Ni8Sn [I4/mmm] (+1.5% biaxial strain in the (001) plane) was studied in SevenNet-l3i5 (machine-learned potential), where its average volume per atom equals 11.9 Å³ per atom.
rock-salt NTi (+1.5% biaxial strain parallel to (001)) was studied in GFN1-xTB (tight binding), where its average volume per atom equals 9.3 Å³ per atom. In experiments on unstrained NTi (Fm-3m), the volume is 9.51 Å³/atom (diffraction).
Within vdW-DF-C09, AsIZn$_{2}$ [I$\bar{4}$2d, tetragonal] is found to have an average volume per atom of 27.6 Å³ per atom.
Within BEEF-vdW, Fe$_{6}$GeSn [P4/mmm, tetragonal] is found to have an average volume per atom of 13.1 Å³ per atom.
Within LDA, Cl$_{6}$K$_{2}$RbSc [R$\bar{3}$, rhombohedral] (uniaxial strain ∥ [11$\bar{2}$0]: +1%) is found to have an average volume per atom of 29.2 Å³ per atom.
GeNiTa [P$\bar{6}$m2, hexagonal] was studied in LDA, where its average volume per atom equals 13.6 Å³ per atom.
Within r2SCAN-L, Hf2CO [P4/mmm] is found to have an average volume per atom of 12.0 Å³ per atom.
Within r²SCAN, Hg$_{3}$SeTe$_{2}$ [I$\bar{4}$m2, tetragonal] is found to have an average volume per atom of 33.5 Å³ per atom.
Within PBEsol, AlSiSrZn$_{2}$ [C2, monoclinic] is found to have an average volume per atom of 19.0 Å³ per atom.
AgF$_{2}$K [P6$_{3}$/mmc, hexagonal] (+3% biaxial strain parallel to (11$\bar{2}$0)) was studied in PBEsol, where its average volume per atom equals 16.5 Å³ per atom.
HfMo$_{3}$V$_{2}$ [Cmmm, orthorhombic] was studied in PET-MAD-S 1.6 (machine-learned potential), where its average volume per atom equals 15.8 Å³ per atom.
Within MS-PBEl, zinc-blende HgS is found to have an average volume per atom of 26.5 Å³ per atom. Experimentally, it has a volume of 25.05 Å³/atom (diffraction).
Ir$_{2}$Si$_{3}$ [P6$_{3}$/mmc, hexagonal] was studied in LDA, where its average volume per atom equals 15.0 Å³ per atom.
Within r²SCAN, CNORb [R3m, rhombohedral] is found to have an average volume per atom of 22.9 Å³ per atom.
V2Os [P-3m1] was studied in optB88-vdW, where its average volume per atom equals 13.6 Å³ per atom.
AuPtSn$_{4}$ [P4/mmm, tetragonal] was studied in PBEsol, where its average volume per atom equals 23.6 Å³ per atom.
tellurantimony (Sb$_{2}$Te$_{3}$) was studied in rVV10, where its average volume per atom equals 34.1 Å³ per atom. In experiments on it, the volume is 31.97 Å³/atom (302 K, diffraction).
Within r²SCAN, NP$_{7}$Sn$_{4}$ [R3, rhombohedral] is found to have an average volume per atom of 19.9 Å³ per atom.
Within HSE06, Ca$_{2}$Ga$_{2}$O$_{5}$ [Fmmm, orthorhombic] is found to have an average volume per atom of 12.2 Å³ per atom.
CsI$_{3}$Sn [I4/mcm, tetragonal] was studied in HSE06, where its average volume per atom equals 47.9 Å³ per atom. Measurements on CsI3Sn (Pnma) find a volume of 43.59 Å³/atom (300 K, diffraction).
NbPt$_{2}$ [Immm, orthorhombic] was studied in N12, where its average volume per atom equals 15.6 Å³ per atom. Measurements on it find a volume of 15.60 Å³/atom (diffraction).
Within r²SCAN, Al$_{4}$HgIn$_{3}$Zn$_{4}$ [I4mm, tetragonal] is found to have an average volume per atom of 18.8 Å³ per atom.
SrHfV2O8 [C2/m] (-0.75% uniaxial strain along [001]) was studied in PET-OMat-S (machine-learned potential), where its average volume per atom equals 16.0 Å³ per atom.
LiLu2NbO6 [R3] was studied in BLYP, where its average volume per atom equals 13.7 Å³ per atom.